{"formula": "SnSi7Ge3C5", "sg": "Cm", "xc": "MACE-MPA-0 (machine-learned potential)", "K0 [GPa]": 116}
{"formula": "Ca2CrWO8", "sg": "I-4m2", "xc": "PBEsol+U", "K0 [GPa]": 78}
{"formula": "SnTiCdMgO6", "sg": "R3", "xc": "MACE-MPA-0+D3(BJ) (machine-learned potential)", "K0 [GPa]": 159}
{"formula": "cubic GaP", "experiment": "bulk modulus 88.7 GPa", "xc": "PBE+D3", "K0 [GPa]": 78}
{"formula": "WZrN2O2", "sg": "Pc", "xc": "PET-MAD-S 1.6 (machine-learned potential)", "K0 [GPa]": 185}
{"formula": "RuZrBa2O6", "sg": "P4/mmm", "xc": "MACE-MPA-0 (machine-learned potential)", "K0 [GPa]": 156}
{"formula": "Ga4PAsSb2", "sg": "Cm", "xc": "GGA-PBEsol", "K0 [GPa]": 62}
{"formula": "IrCdO3", "sg": "Cmcm", "xc": "MACE-MPA-0 (machine-learned potential)", "K0 [GPa]": 142}
{"formula": "SnZr2SrBa2O9", "sg": "Cmmm", "xc": "GGA-PBE", "K0 [GPa]": 147}
{"formula": "Zr2HfN3", "sg": "Immm", "xc": "SevenNet-l3i5 (machine-learned potential)", "K0 [GPa]": 251}
{"formula": "Ta2Nb2As4SbP3", "sg": "Cm", "xc": "PET-OMat-S (machine-learned potential)", "K0 [GPa]": 121}
{"formula": "Ti2NbHf2C5", "sg": "R3m", "xc": "PET-OMAD-S (machine-learned potential)", "K0 [GPa]": 250}
{"formula": "ordered HfS1.5Se0.5", "sg": "Cm", "xc": "PET-OMAD-S+D3(BJ) (machine-learned potential)", "K0 [GPa]": 46}
{"formula": "Zn6Te4SSe", "sg": "P-4m2", "xc": "PET-OMAD-S (machine-learned potential)", "K0 [GPa]": 55}
{"formula": "TaHfN2", "sg": "P-6m2", "xc": "PET-OMAD-S (machine-learned potential)", "K0 [GPa]": 276}
{"formula": "AlWTiC", "sg": "P-3m1", "xc": "PET-OMat-S (machine-learned potential)", "K0 [GPa]": 159}